Calculated properties

Al₆As₂PSb₃ (space group P31m), Ga atom occupying an Al lattice site (GaAl) (next to 1 As and 3 Sb), sublattice concentration 1/18
functional: HSE06@PBE
theoretical max. energy gap near E_F: 1.040 eV
theoretical energy of the lowest unoccupied state relative to the highest occupied state: 1.040 eV

Ga3P2As (space group P-4m2), neutral Ga vacancy (site 3 of 4), 24-atom cell
functional: PBE+D3(BJ)
theoretical max. energy gap near E_F: 1.267 eV
theoretical energy of the lowest unoccupied state relative to the highest occupied state: 0.000 eV

WMo₃Se₈ (space group P6̄m2), neutral vacant Se site (VSe) (site 1 of 4), 36 atoms/cell
functional: r2SCAN+D3(BJ)
theoretical max. energy gap near E_F: 0.816 eV
theoretical energy of the lowest unoccupied state relative to the highest occupied state: 0.816 eV

H4NF (space group P63mc)
functional: TPSS
theoretical max. energy gap near E_F: 6.551 eV
theoretical energy of the lowest unoccupied state relative to the highest occupied state: 6.551 eV

Li₂GaAlO₄ (space group C222₁)
functional: HSEsol
theoretical max. energy gap near E_F: 5.661 eV
theoretical energy of the lowest unoccupied state relative to the highest occupied state: 5.661 eV

B₆N₅P (space group R3), O atom occupying a N lattice site (ON) (site 2 of 3), sublattice concentration 1/20
functional: GGA-PBEsol
theoretical max. energy gap near E_F: 2.820 eV
theoretical energy of the lowest unoccupied state relative to the highest occupied state: 0.675 eV

ScInN₂ (space group P3m1), ε_biaxial = -2%, strain plane (0001)
functional: HSEsol
theoretical max. energy gap near E_F: 2.457 eV
theoretical energy of the lowest unoccupied state relative to the highest occupied state: 2.457 eV

spinel CdGa₂O₄
functional: AM05
theoretical max. energy gap near E_F: 1.742 eV
theoretical energy of the lowest unoccupied state relative to the highest occupied state: 1.742 eV
expt.: band gap 3.5 eV (powder, diffuse reflectance)

GaBP₂ (space group R3m), neutral vacant P site (VP) (next to 3 B and 1 Ga), +1% biaxial strain in the (0001) plane (cubic {111}), 28-atom supercell
functional: GGA-PBEsol
remark: doubtful
theoretical max. energy gap near E_F: 0.673 eV

Mg₆As₂BiSb (space group C2), neutral Sb on the As site (SbAs) (site 1 of 2), 30 atoms/cell
functional: HSE06@PBE
theoretical max. energy gap near E_F: 1.181 eV
theoretical energy of the lowest unoccupied state relative to the highest occupied state: 1.181 eV

SiGe₂N₄ (space group P2₁/m), Sb atom occupying a Si lattice site (SbSi), sublattice concentration 1/4
functional: GGA-PBE
theoretical max. energy gap near E_F: 1.292 eV
theoretical energy of the lowest unoccupied state relative to the highest occupied state: 0.000 eV

SiC (space group R3m), neutral interstitial Li (Liᵢ), 54-atom supercell at +2% (111) epitaxial strain
functional: PBE+D3(BJ)
theoretical max. energy gap near E_F: 1.274 eV
theoretical energy of the lowest unoccupied state relative to the highest occupied state: 0.000 eV
expt.: undoped SiC (phase not stated): band gap 2.9 eV

NaBaPdH3 (space group P63/mmc), Li substituting for Na, 1 in 6
functional: GGA-PBE
theoretical max. energy gap near E_F: 1.378 eV
theoretical energy of the lowest unoccupied state relative to the highest occupied state: 1.378 eV

CaCd₂P₂ (space group P3̄m1), S atom occupying a P lattice site (SP), sublattice concentration 1/12
functional: r²SCAN
theoretical max. energy gap near E_F: 1.130 eV
theoretical energy of the lowest unoccupied state relative to the highest occupied state: 0.000 eV
expt.: undoped CaCd2P2 (P-3m1): band gap 1.58 eV (powder, photoluminescence)

Cd4S2TeSe (space group I-42m), I substituting for Te, 1 in 4
functional: PBE+D3
theoretical max. energy gap near E_F: 0.617 eV
theoretical energy of the lowest unoccupied state relative to the highest occupied state: 0.000 eV

MgZn4O5 (space group R3m)
functional: HSE03
theoretical max. energy gap near E_F: 2.335 eV
theoretical energy of the lowest unoccupied state relative to the highest occupied state: 2.335 eV
expt.: Mg0.2Zn0.8O (wurtzite, P63mc): band gap 3.58 eV (film, 300 K, UV-Vis transmittance and reflectance)